Calculated properties

Calculations on CsBaBi in Pnma with HSE06 yield a volume of 50.9 Å³/atom.

Calculations on silver tetrachloropalladate in P4/mmm with r2SCAN+rVV10 yield a volume of 21.9 Å³/atom. In the lab, Ag2PdCl4 (Cmce) shows a volume of 23.43 Å³/atom (diffraction).

Calculations on ZnNi2WO6 in R3 with r²SCAN yield a volume of 10.3 Å³/atom.

With r²SCAN, we obtain for La3CuSnSe7 in P63 a volume of 26.7 Å³/atom.

With r²SCAN, we obtain for RhF3 in R-3c a volume of 11.7 Å³/atom. Measurements on RhF3 (R-3c) find a volume of 11.64 Å³/atom (diffraction).

With r²SCAN, we obtain for Ca2AuAs in Fm-3m a volume of 23.6 Å³/atom.

With r²SCAN, we obtain for NaSbSe2 in Pm a volume of 27.3 Å³/atom.

With r²SCAN, we obtain for LaBiO2Cl2 in P4/nmm a volume of 19.3 Å³/atom.

With r²SCAN, we obtain for MgHfN2 in R-3m a volume of 11.2 Å³/atom.

Calculations on LaBeB3O7 in Pc with PBEsol yield a volume of 8.4 Å³/atom.

With r²SCAN, we obtain for NbRuPt4Si in P4/mmm a volume of 15.3 Å³/atom.

Calculations on La5LuGe2 in Amm2 with r²SCAN yield a volume of 32.5 Å³/atom.

With r²SCAN, we obtain for Li2BeCl4 in Pmn21 a volume of 21.6 Å³/atom.

With r²SCAN, we obtain for CaHf2S4 in C2/m a volume of 21.9 Å³/atom.

Calculations on potassium pentavanadate in P31m with r²SCAN yield a volume of 15.1 Å³/atom. As measured, it has a volume of 14.72 Å³/atom (100 K, diffraction).

Calculations on cementite-type Pd3P with r²SCAN yield a volume of 14.7 Å³/atom. Experimentally, it has a volume of 14.35 Å³/atom (diffraction).